Calculated properties

[MACE-MPA-0 (machine-learned potential)] UPd4Al [F-43m]: formation energy per atom = -0.4 eV atom⁻¹
[DFT-PBEsol] Hg-Fe-Rh-Al compound HgFeRh4Al2 [P4/mmm, #123]: average volume per atom = 14 Å³ per atom
[DFT (LDA)] TiMnPd6 [P4/mmm]: calculated Eg = 0.0 eV
[SevenNet-0 (machine-learned potential)] Sr-Al-Zn compound Sr4Al5Zn [Amm2, #38] (remark: doubtful: it relaxed to a cell whose proportions differ from the given one's by over 8%): lowest zone-center optical phonon frequency (negative if imaginary) = 37.35 cm^-1
[r2SCAN+D3(BJ)] C9H6AuClN3PS3 [P-1, #2]: average volume per atom = 14 Å³ per atom; vs expt.: volume = 14.03 Å³/atom (100 K, diffraction)
[DFT-PBEsol] CsSrCaO6I [R3, #146]: calculated Eg = 2.5 eV
[DSH] PbAs2O2F8 [P-1]: calculated Eg = 7.4 eV
[DFT-PBEsol] Mn3Co4Pt [P-4m2], +4.5% shear strain between [100] and [001] (remark: doubtful: a reported test of magnetic order or of stability may not show what is said of it): maximum local spin moment = 2.830 Bohr magnetons
[DFT-PBEsol] Sr2SiS4 [Ama2, #40]: average volume per atom = 24 Å³ per atom
[DFT-r2SCAN] Zr4Cr3C2N5 [R3m, #160]: crystallographic density Dx = 6.627 g/cm³, average nearest-neighbour interatomic distance = 2.198 angstrom, lattice parameter a = 3.179 angstrom, unit-cell parameter c = 52.81 angstrom, average distance from the Zr site to its 6 nearest neighbors = 2.270 angstrom
[DFT-r2SCAN] Pb2Si5C [P3m1, #156], fixed Sn2Si5C cell: average nearest-neighbour interatomic distance = 2.256 angstrom, average distance from the Pb site to its 4 nearest neighbors = 2.559 angstrom
[BEEF-vdW] Ni-Zn compound Ni7Zn3 [C2/m, #12]: magnetic moment = 0.2 Bohr magnetons per atom
[HSE06+D3(BJ)] C5H6O2 [P21/c, #14], under 1.5 GPa: lowest zone-center optical phonon frequency (negative if imaginary) = 42.69 cm^-1
[DFT-r2SCAN] BaFeMnP2 (barium iron manganese phosphide) [I-4m2, #119] (remark: doubtful: this method may have relaxed the cell to another structure than the given one): bulk modulus = 58 GPa
[rVV10] carbon dioxide (CO2) [R-3c, #167], under 3 GPa (remark: without LO-TO splitting): ω_max(Γ) = 2330 cm^-1; vs expt.: CO2 (alpha-CO2 (cubic), Pa-3): highest zone-centre phonon = 2344 cm⁻¹ (film, 65 K, infrared transmission spectroscopy)
[DFT-PBEsol] Rb2Ag2TiSe4 (rubidium silver titanium selenide) [C222, #21]: energy at which optical absorption first reaches 10 per micrometre = 2.093 eV, 589 nm reflectivity = 29.52 %, real refractive index (589 nm) = 3.301, imaginary part of the refractive index at 589 nm = 0.487, real refractive index (193 nm) = 2.018, imaginary part of the refractive index at 193 nm = 1.451